Simulation summary

With r²SCAN, we obtain for the Sc4Os7Ge6 (211) surface in Im-3m, #229 an E_surf of 1.83 J/m².

With r²SCAN, we obtain for ZrNbC2 in R-3m, #166 a volumetric mass density of 7.15 g/cm3, an energy relative to competing phases of -4 meV/atom, an E_coh of 7.67 eV atom⁻¹ and a D(E_F) of 0.31 per eV per atom.

With HSE06, we obtain for Ba2GeSe2S2 in Ama2, #40 (carriers: holes) a m_h* in the lightest direction (HSE06) of 0.64 m0, a HSE06 hole effective mass along the heaviest direction of 1.87 m0, an assured hole DOS mass m_dh calculated with the HSE06 hybrid functional of 0.95 m0, a hole Fermi surface complexity factor (HSE06) of 0.9, an assured hole complexity factor calculated with the HSE06 hybrid functional of 0.9 and a smallest HSE06 direct gap between the top two valence bands near the band edge of 0.02 eV.

With r²SCAN, we obtain for Sr3Ga4O9 in P-1, #2 a volumetric mass density of 4.70 g/cm3, an energy relative to competing phases of -9 meV/atom and an E_coh of 5.19 eV atom⁻¹.

Calculations on ordered Mg0.5Cd0.25Zn0.25S in Pmn2_1, #31 (temperature: 300) with r²SCAN yield a phonon thermal conductivity along the c axis at 300 K from r2SCAN Boltzmann transport calculations of 8.19 W m-1 K-1.

With r²SCAN, we obtain for α-quartz GeO2 in P3121 a lowest zone-center optical phonon frequency of 121 1/cm and a highest zone-centre vibrational wavenumber excluding the longitudinal-optical (LO) shift of 945 1/cm. When it is measured, the highest zone-centre phonon is 960 cm⁻¹ (Raman).

With r²SCAN, we obtain for the Fe6AlGe (111) surface in P4/mmm, #123 an E_surf of 2.07 J/m².

Calculations on Na5CoO2Se in P4/mmm, #123 with HSE06 yield a theoretical smallest valence-to-conduction band separation at the same k-point of 2.71 eV.

Calculations on Ag2GaCrO4 in P2/m, #10 with r2SCAN+U yield a shear modulus of 49 GPa and an E of 132 GPa.

Calculations on fresnoite-type Ba2VSi2O8 with r2SCAN+U, with HSE06's ε∞ yield an ε(0) of 10.6.

With r2SCANh, we obtain for Y2NS in R-3m a formation energy per atom of -2.11 eV atom⁻¹.

With PBE0, we obtain for LuTiTaO6 in P2_1/c, #14 a V/N of 11.5 Å3/atom.